Calculated properties

With HSEsol, we obtain for the (100) surface of BeO (P42/mnm) (11.5 Å film) a theoretical energy gap of 7.2 eV. When bulk BeO (wurtzite, P63mc) is measured, the band gap is 10.6 eV.
With PBEsol, we obtain for ZrNbCN (P4/mmm) a theoretical energy gap of 0.0 eV.